{"formula": "Ca2VO4", "sg": "No. 64", "xc": "r²SCAN+U", "largest atomic moment [μB]": 0.75, "magnetisation [T]": 0.00, "lead of parallel spins over the best other order [meV per magnetic atom]": -41}
{"formula": "Fe7Ir", "sg": "Im-3m", "xc": "r2SCAN", "largest atomic moment [μB]": 2.92, "magnetisation [T]": 2.38, "size of the spin polarisation at Fermi level [%]": 66, "lead of parallel spins over the best other order [meV per magnetic atom]": 177}
{"formula": "LiMnAs", "sg": "No. 129", "xc": "HSE06", "largest atomic moment [μB]": 4.16, "magnetisation [T]": 0.00, "lead of parallel spins over the best other order [meV per magnetic atom]": -417, "experiment": "ordered moment = 3.72 μB (tetragonal, antiferromagnetic, for Mn, 1.6 K, neutron powder diffraction)"}
{"formula": "Cr2RhO4", "sg": "No. 227", "xc": "r2SCAN", "largest atomic moment [μB]": 2.38, "magnetisation [T]": 0.45, "lead of parallel spins over the best other order [meV per magnetic atom]": -156}
{"formula": "D019 Mn3Ge", "xc": "r2SCAN", "largest atomic moment [μB]": 3.67, "magnetisation [T]": 0.56, "size of the spin polarisation at Fermi level [%]": 27, "lead of parallel spins over the best other order [meV per magnetic atom]": -88, "experiment": "ordered moment = 2.2 μB (for Mn, give or take 0.1, at 10 K, by polarised neutron diffraction, on a single crystal); Mn3Ge (D0_22, I4/mmm): saturation magnetisation = 0.09 T (298 K)"}
{"formula": "CaVF5", "sg": "No. 15", "xc": "r²SCAN+U", "largest atomic moment [μB]": 1.51, "magnetisation [T]": 0.00, "lead of parallel spins over the best other order [meV per magnetic atom]": -3}
{"formula": "MgFe3O2(PO4)2", "sg": "No. 5", "xc": "r²SCAN+U", "largest atomic moment [μB]": 3.96, "magnetisation [T]": 0.00, "lead of parallel spins over the best other order [meV per magnetic atom]": -66}
{"formula": "La2Cr2O3S2", "sg": "No. 139", "xc": "r2SCAN", "largest atomic moment [μB]": 2.91, "magnetisation [T]": 0.00, "size of the spin polarisation at Fermi level [%]": 0.0, "lead of parallel spins over the best other order [meV per magnetic atom]": -210}
{"formula": "RbCr2O4", "sg": "No. 11", "xc": "r²SCAN+U", "remark": "the magnetic order is undecided", "largest atomic moment [μB]": 2.16, "magnetisation [T]": 0.60, "size of the spin polarisation at Fermi level [%]": 100, "lead of parallel spins over the best other order [meV per magnetic atom]": 0.0}
{"formula": "GdBrCl", "sg": "No. 164", "xc": "r²SCAN+rVV10", "largest atomic moment [μB]": 7.30, "magnetisation [T]": 1.12, "lead of parallel spins over the best other order [meV per magnetic atom]": 0.0}
{"formula": "TlRu(SO4)2", "sg": "No. 12", "xc": "HSE06", "largest atomic moment [μB]": 0.64, "magnetisation [T]": 0.00, "lead of parallel spins over the best other order [meV per magnetic atom]": -11}
{"formula": "Ag2CoF7", "sg": "P-1", "xc": "r²SCAN+U", "largest atomic moment [μB]": 3.10, "magnetisation [T]": 0.00, "lead of parallel spins over the best other order [meV per magnetic atom]": -144}
{"formula": "Fe9Co4Si3", "sg": "No. 215", "xc": "r2SCAN", "largest atomic moment [μB]": 2.91, "magnetisation [T]": 1.70, "size of the spin polarisation at Fermi level [%]": 19, "lead of parallel spins over the best other order [meV per magnetic atom]": 82}
{"formula": "FeOBr", "sg": "P21/c", "xc": "r²SCAN+rVV10", "largest atomic moment [μB]": 3.53, "magnetisation [T]": 0.00, "lead of parallel spins over the best other order [meV per magnetic atom]": -284}
{"formula": "NaBiTc2O6", "sg": "No. 146", "xc": "r2SCAN", "largest atomic moment [μB]": 1.55, "magnetisation [T]": 0.00, "lead of parallel spins over the best other order [meV per magnetic atom]": -210}
{"formula": "LaMn6VO12", "sg": "No. 148", "xc": "r2SCAN", "largest atomic moment [μB]": 3.43, "magnetisation [T]": 1.45, "size of the spin polarisation at Fermi level [%]": 100, "lead of parallel spins over the best other order [meV per magnetic atom]": 15}
{"formula": "Sr2CoWO6", "sg": "No. 2", "xc": "r²SCAN+U", "largest atomic moment [μB]": 2.63, "magnetisation [T]": 0.00, "lead of parallel spins over the best other order [meV per magnetic atom]": -1, "experiment": "Sr2CoWO6 (P21/c): ordered moment = 2.35 μB (powder, for Co, 4 K, neutron diffraction)"}
{"formula": "ReNF3", "sg": "No. 82", "xc": "r²SCAN+rVV10", "largest atomic moment [μB]": 0.41, "magnetisation [T]": 0.00, "lead of parallel spins over the best other order [meV per magnetic atom]": -2}
{"formula": "NiCoO(CN2)", "sg": "No. 31", "xc": "r2SCAN", "largest atomic moment [μB]": 2.42, "magnetisation [T]": 0.00, "lead of parallel spins over the best other order [meV per magnetic atom]": -109}
{"formula": "CuZnMnVSe4", "sg": "No. 82", "xc": "r²SCAN+rVV10", "largest atomic moment [μB]": 4.23, "magnetisation [T]": 0.45, "lead of parallel spins over the best other order [meV per magnetic atom]": 1}
{"formula": "Cs2BeVF6", "sg": "No. 26", "xc": "r²SCAN+U", "largest atomic moment [μB]": 2.16, "magnetisation [T]": 0.00, "lead of parallel spins over the best other order [meV per magnetic atom]": -238}
{"formula": "SrFeO4", "sg": "No. 88", "xc": "r²SCAN+U+rVV10", "largest atomic moment [μB]": 1.43, "magnetisation [T]": 0.00, "lead of parallel spins over the best other order [meV per magnetic atom]": -8}
{"formula": "CoF3", "sg": "No. 72", "xc": "r²SCAN+U", "largest atomic moment [μB]": 3.09, "magnetisation [T]": 0.00, "lead of parallel spins over the best other order [meV per magnetic atom]": -193, "experiment": "CoF3 (R-3c): ordered moment = 4.4 μB (for Co, 4.2 K)"}
{"formula": "RbCo2F6", "sg": "No. 74", "xc": "r²SCAN+U", "largest atomic moment [μB]": 3.12, "magnetisation [T]": 0.09, "lead of parallel spins over the best other order [meV per magnetic atom]": -51}